First-principles data

When GeBi2Se2Te2 (I-4m2) (at 2 GPa) is calculated with GGA-PBE, the average volume per atom is 30 Å3/atom.

When MoFeCu₂ intermetallic (Pmmm) is calculated with GGA-PBEsol, the formation energy from the elements is 0.3 eV atom⁻¹.

In experiments on InGaO3 (P63/mmc), the volume is 11.42 Å³/atom (diffraction). When indium gallium oxide (InGaO₃) (R3̄) is calculated with GGA-PBE, the average volume per atom is 12 Å3/atom.

We ran r²SCAN+D3(BJ) on copper oxide (CuO₂) (Cmcm) and found that its density of states within about 0.2 eV of the Fermi energy is 0.933 states/eV per atom.

When Cu₃Pb intermetallic (P6̄m2) is calculated with GGA-PBEsol, the density of states within about 0.2 eV of the Fermi energy is 0.405 states/eV per atom.

When a 2D sheet of hafnium sulfide (HfS₂) is calculated with GGA-PBEsol, the lowest zone-center optical phonon frequency (negative if imaginary) is 155.9 cm-1.

When sodium lithium tantalum selenide (NaLiTa₂Se₆) (R32) is calculated with SevenNet-l3i5+D3(BJ) (machine-learned potential), the formation energy from the elements is -0.7 eV atom⁻¹.

When anatase-type ZrO2 (I41/amd) (-1% biaxial strain in the (001) plane) is calculated with rigid-ion Morse (force field), the strain energy is 4.357 meV per atom and the mean in-plane stress (negative in compression) is -4.929 GPa.

We ran r2SCAN meta-GGA on barium nitride (BaN₂) (I4/mmm) and found that its lowest zone-center optical phonon frequency (negative if imaginary) is 220.8 cm-1.

When tantalum arsenide (TaAs) (Fm3̄m) is calculated with optB88-vdW, the average volume per atom is 18 Å3/atom.

We ran GGA-PBEsol on spinel CdAl₂O₄ (-0.8% uniaxial strain parallel to [001]) and found that its lowest zone-center optical phonon frequency (negative if imaginary) is 135.5 cm-1, its average high-frequency dielectric constant is 3.747, its mean long-wavelength refractive index is 1.936 and its birefringence (n_e − n_o) is -0.005.

We ran GGA-PBE on gallium aluminum phosphide (GaAlP₂) (P3m1) (-0.5% uniaxial strain parallel to [0001]) and found that its harmonic mean of the directional hole effective masses is 0.323 m0, its strain energy is 0.262 meV per atom and its uniaxial stress σ (positive in tension) is -0.800 GPa.

We ran r2SCAN meta-GGA on W₃MoGeSi₇ (Cm) (ε_biax = +3.6% in the (001) plane) and found that its maximum distance from W to its first-shell neighbors is 2.740 angstrom and its out-of-plane strain normal to (001) is -1.247 %.

When barium lead vanadium selenide (BaPbV₂Se₆) (P6̄m2) (6 GPa) is calculated with LAK, the density of states within about 0.2 eV of the Fermi energy is 0.529 states/eV per atom, the spin polarization P close to the Fermi level is 86.97 % and the highest spin magnetic moment among all atomic sites is 1.567 Bohr magnetons.

Experimentally, unstrained CoSi (P213) has a highest zone-centre phonon of 420 cm⁻¹ (single crystal, infrared reflectivity). When B20 CoSi (ε_biax = +1% in the (001) plane) is calculated with GGA-PBEsol (remark: without LO-TO splitting), the highest optical phonon frequency at Γ is 436 cm-1.

We ran PBE+D3(BJ) on La₂Cl₃I₃ (Amm2) and found that its total (electronic + ionic) dielectric constant is 11.